CAM-B3LYP predicts that HgZn4SSe4 (space group R3m) (-0.5% biaxial strain in the (10-10) plane) has a volume of 24 Å^3/atom. r2SCAN-L gives LaAu2Zn2 (space group I4/mmm) a volume of 21 Å^3/atom. PET-OMat-S (machine-learned potential) gives Ni6AlAs (space group P4/mmm) a volume of 11 Å^3/atom. DFT-PBEsol predicts that hexagonal gallium(III) sulfide (+1% biaxial strain in the (0001) plane) has a volume of 22 Å^3/atom. Measurements on unstrained Ga2S3 (Cc) find a volume of 21.34 Å³/atom (294 K, diffraction). DFT-PBEsol predicts that BaSrPt2Ga2Sn4 (space group Amm2) has a volume of 24 Å^3/atom. PBEsol0 gives In2GaAlSb3As (space group P1) (+1% biaxial strain in the (001) plane) a volume of 30 Å^3/atom. DFT-PBEsol gives K2Li4BiAs (space group Pmm2) a volume of 26 Å^3/atom. DFT-r2SCAN gives ZrNbSb (space group I4/mmm) a volume of 21 Å^3/atom. DFT-PBEsol predicts that In4NP3 (space group Pmm2) has a volume of 23 Å^3/atom. DFT-r2SCAN gives La3CoAl3Si2 (space group P-62m) a volume of 22 Å^3/atom. DFT-HSE06 predicts that Ti2InC MAX phase (-2.25% uniaxial strain along [0001]) has a volume of 15 Å^3/atom. DFT-PBEsol predicts that 3C-silicon carbide (space group F-43m) has a volume of 10 Å^3/atom. Experiment gives SiC (F-43m) a volume of 10.35 Å³/atom (diffraction). DFT-r2SCAN gives Sn2Ge7Si3 (space group P3m1) a volume of 24 Å^3/atom. PET-OMat-S (machine-learned potential) gives BaTl2S4 (space group Cccm) a volume of 30 Å^3/atom. PET-OMAD-S (machine-learned potential) gives Cd4Be2STe5 (space group P3m1) a volume of 29 Å^3/atom. DFT (LDA) predicts that Ga2O3 (gallium oxide) (space group R3m) has a volume of 10 Å^3/atom. Experiment gives Ga2O3 (C2/m) a volume of 10.44 Å³/atom (273 K, diffraction).